When Mn3AuN in P-4m2 is calculated with MS1, the total magnetic moment per atom is 0.00 μ_B/atom.
When hexagonal CuSnO2 in No. 194 is calculated with r²SCAN, the total magnetic moment per atom is 0.32 μ_B/atom.
When LuCoPO in P4/nmm (+1.5% biaxial strain in the (001) plane, other dimensions held) is calculated with LDA, the total magnetic moment per atom is 0.11 μ_B/atom.
When monoclinic Zr2CrMn2Fe in No. 12 is calculated with r²SCAN (remark: doubtful), the total magnetic moment per atom is 0.66 μ_B/atom.
When tetragonal SmBi2O4Cl in No. 123 is calculated with PBEsol, the total magnetic moment per atom is 0.62 μ_B/atom.
We ran r²SCAN on orthorhombic MnNiO2 in No. 65 (at 12 GPa) and found that its total magnetic moment per atom is 1.22 μ_B/atom.
When tetragonal BaMn2Sb2 in No. 139 (+3% uniaxial strain along [100], other dimensions held) is calculated with LDA (remark: not the ground state), the total magnetic moment per atom is 1.36 μ_B/atom.
We ran WC on tetragonal TiAu2 in No. 139 and found that its total magnetic moment per atom is 0.10 μ_B/atom.
When orthorhombic CuSiO3 in No. 51 (+1% biaxial strain in the (001) plane) is calculated with vdW-DF-C09 (remark: not the ground state), the total magnetic moment per atom is 0.01 μ_B/atom.
We ran r²SCAN on Ti2Ge in P63/mmc (on the lattice of Ti2Sn) and found that its total magnetic moment per atom is 0.05 μ_B/atom.
We ran r²SCAN on rhombohedral Ba2LaRuO6 in No. 148 (+1% uniaxial strain along [0001]) (remark: not the ground state) and found that its total magnetic moment per atom is 0.30 μ_B/atom.
We ran r²SCAN on Zr2Co2FeNi in C2/m (on the lattice of Zr2Co2NiPd) and found that its total magnetic moment per atom is 0.61 μ_B/atom.
When Co2FeAl (Fm-3m) is measured, the saturation moment per atom is 1.317 μB. We ran r2SCAN+rVV10 on tetragonal Co2FeAl in No. 123 and found that its total magnetic moment per atom is 1.25 μ_B/atom.
We ran rev-vdW-DF2 on tetragonal FeCo4Ge3 in No. 123 and found that its total magnetic moment per atom is 0.81 μ_B/atom.
Measurements on unstrained FePd3 (Cu3Au type (L1_2), Pm-3m) find a saturation moment per atom of 0.975 μB. When L12 FePd3 (+4.5% biaxial strain in the (110) plane) is calculated with WC, the total magnetic moment per atom is 1.07 μ_B/atom.
When MnO2 in Pnnm is calculated with HSE06, the total magnetic moment per atom is 0.00 μ_B/atom.
We ran LDA on HfMnAuRh in F-43m (on the lattice of HfMnRuRh) and found that its total magnetic moment per atom is 0.96 μ_B/atom.
We ran HSE12s on trigonal VInSbF6 in No. 143 and found that its total magnetic moment per atom is 0.33 μ_B/atom.
We ran PBEsol on rhombohedral NaLi2MoF6 in No. 148 and found that its total magnetic moment per atom is 0.30 μ_B/atom.
We ran WC on cubic CeAu2Cd in No. 225 and found that its total magnetic moment per atom is 0.14 μ_B/atom.
When MnAl4 in Im-3m is calculated with HSE06, the total magnetic moment per atom is 0.00 μ_B/atom.
We ran vdW-DF on HfNbMn2 in P4/mmm and found that its total magnetic moment per atom is 0.12 μ_B/atom.
We ran r2SCAN+SOC on MnTiF6 in Fm-3m (+2% uniaxial strain along [111]) and found that its total magnetic moment per atom is 0.62 μ_B/atom.
We ran PBEsol on cubic MnGa4 in No. 229 (at 2 GPa) and found that its total magnetic moment per atom is 0.00 μ_B/atom.